crystal, symmetry, case, theory, largest driving force to decompose in water at pH 1 from 1.23 to 1.8 V [eV per atom], largest share of its atoms other than O and H that dissolve or leave as gas at pH 1 from 1.23 to 1.8 V [%], "volume of the solids with oxygen that it turns into where it is least stable at pH 1 from 1.23 to 1.8 V, over its own"
monoclinic MnHfO4, P2/c, pH: 1, "a Pourbaix diagram (r²SCAN+U, with tabulated energies of ions and oxides)", 0.17, 50, 0.6